Computed values

According to HSE12, CdPb<sub>3</sub>SSe<sub>2</sub>Te (Cm, #8) (on the lattice of CdHg3Se2STe) has a theoretical E<sub>g</sub>^dir of 1.704 eV.
At the HSE level, ZrPtGe (F-43m) (-3% biaxial strain in the (001) plane) shows a theoretical E<sub>g</sub>^dir of 2.347 eV.
According to HISS, Ba<sub>2</sub>LaNbO<sub>6</sub> (C2/m, #12) has a theoretical E<sub>g</sub>^dir of 5.410 eV.
At the HSE level, KO<sub>3</sub>Ta (Cmmm, #65) shows a theoretical E<sub>g</sub>^dir of 4.226 eV. Experiment gives KO3Ta (Pm-3m) a smallest direct gap of 4.15 eV (295 K, spectroscopic ellipsometry).
According to HISS, GeO<sub>8</sub>Si<sub>3</sub> (P-4, #81) has a theoretical E<sub>g</sub>^dir of 8.225 eV.
According to evGW0@r2SCAN, In<sub>2</sub>O<sub>5</sub>Sr<sub>2</sub> (I-42m, #121) (on the lattice of Ba2In2O5) has a theoretical E<sub>g</sub>^dir of 3.035 eV.
According to SCAN, Al<sub>2</sub>Ga<sub>2</sub>P<sub>3</sub>Sb (R3m, #160) has a theoretical E<sub>g</sub>^dir of 0.313 eV.
According to HSE, Al<sub>3</sub>As<sub>5</sub>In<sub>2</sub> (Imm2, #44) has a theoretical E<sub>g</sub>^dir of 1.711 eV.
At the DD-r2SCANH+SOC level, wolframite-type GaO<sub>4</sub>Ta shows a theoretical E<sub>g</sub>^dir of 6.229 eV.
At the r²SCAN level, tI16-B<sub>2</sub>CO (at 2.5 GPa) shows a theoretical E<sub>g</sub>^dir of 4.211 eV.
At the PBEsol+D3 level, Ga3AlPAs3 (Pmm2) (+1.5% uniaxial strain along [010]) shows a theoretical E<sub>g</sub>^dir of 0.937 eV.
According to revPBE0, C<sub>2</sub>GeSi (P-6m2, #187) has a theoretical E<sub>g</sub>^dir of 3.122 eV.
At the HSE level, SeTe<sub>7</sub>Zn<sub>8</sub> (P3m1, #156) shows a theoretical E<sub>g</sub>^dir of 1.630 eV.
According to r2SCAN+SOC, Al<sub>2</sub>Ca<sub>3</sub>O<sub>6</sub> (I4/mmm, #139) (at 6 GPa) has a theoretical E<sub>g</sub>^dir of 3.311 eV.
According to HSE, LaLuNb<sub>2</sub>O<sub>8</sub> (Cm, #8) (-1% biaxial strain in the (001) plane) has a theoretical E<sub>g</sub>^dir of 4.585 eV.
At the HSE level, AgGaMg<sub>2</sub>Te<sub>4</sub> (I-42m, #121) (+4.5% uniaxial strain along [001], other dimensions held) shows a theoretical E<sub>g</sub>^dir of 1.977 eV, a strain energy E<sub>s</sub> of 10.35 meV/atom and a uniaxial stress σ (positive in tension) of 2.244 GPa.
According to DD-RSH-CAM, AlAsIn<sub>2</sub>P<sub>2</sub> (Cm, #8) (at 0.5 GPa) has a theoretical E<sub>g</sub>^dir of 1.708 eV.
According to PBE0@PBE, vacancy-ordered double perovskite Br<sub>6</sub>Rb<sub>2</sub>Sn (+2.25% biaxial strain in the (001) plane, other dimensions held) has a theoretical E<sub>g</sub>^dir of 3.134 eV.
According to CAM-B3LYP, Mg2PbSiAs4 (I-4) has a theoretical E<sub>g</sub>^dir of 3.622 eV, a Hill-averaged shear modulus G<sub>H</sub> of 31.96 GPa, a VRH-averaged elastic modulus E of 81.09 GPa, a C11 of 89.32 GPa, a C12 of 41.99 GPa and a C13 of 45.19 GPa.
According to HSE06+D3(BJ), PtSe2 (R-3m) has a theoretical E<sub>g</sub>^dir of 1.222 eV.
According to PBE0, Ba<sub>3</sub>MgN<sub>2</sub>O (P4/mmm, #123) has a theoretical E<sub>g</sub>^dir of 1.536 eV.
At the HSE level, Al<sub>5</sub>AsP<sub>4</sub> (R3m, #160) shows a theoretical E<sub>g</sub>^dir of 3.137 eV.
According to r²SCAN, KLiCdS2 (P3m1) has a theoretical E<sub>g</sub>^dir of 2.129 eV.
According to M11, MgS<sub>2</sub>SeZn<sub>2</sub> (Imm2, #44) (on the lattice of CdZn2S2Se) has a theoretical E<sub>g</sub>^dir of 7.867 eV.
At the DD-r2SCANH level, AlAs<sub>5</sub>Ga<sub>4</sub> (R3m, #160) (on the lattice of Ga4AlP5) shows a theoretical E<sub>g</sub>^dir of 2.425 eV. As measured, Al0.2Ga0.8As (alloy, F-43m) has a band gap of 1.76 eV (film, low temperature, -400 mV bias, photocurrent onset).
According to CAM-B3LYP, Ge<sub>2</sub>LuNbO<sub>8</sub> (I-4, #82) has a theoretical E<sub>g</sub>^dir of 7.812 eV, a Hill-averaged shear modulus G<sub>H</sub> of 96.38 GPa, a VRH-averaged elastic modulus E of 252.9 GPa, a C11 of 426.9 GPa, a C12 of 180.9 GPa and a C13 of 139.7 GPa.
According to GW (G₀W₀@r2SCAN), ZnTe (F-43m) has a theoretical E<sub>g</sub>^dir of 2.452 eV. Measurements on it find a band gap of 2.2 eV (cubic, 298 K).
According to r2SCAN+D3(BJ)-ATM, In<sub>6</sub>O<sub>12</sub>W (R-3, #148) (+3% biaxial strain in the (0001) plane) has a theoretical E<sub>g</sub>^dir of 2.645 eV.
According to DD-r2SCANH+SOC, FO<sub>2</sub>PbSb (P2<sub>1</sub>/m, #11) has a theoretical E<sub>g</sub>^dir of 4.587 eV.
According to r2SCAN+rVV10, BaTiO3 (P21/m) has a theoretical E<sub>g</sub>^dir of 4.474 eV. Measurements on BaTiO3 (P4mm) find a smallest direct gap of 3.05 eV (298 K, optical absorption).
At the GGA-PBEsol level, MgZn3Se4 (P3m1) (on the lattice of MgZn3S4) shows a theoretical E<sub>g</sub>^dir of 1.987 eV.
According to mBJ, AlAsGa<sub>2</sub>InSb<sub>3</sub> (Cm, #8) has a theoretical E<sub>g</sub>^dir of 0.839 eV.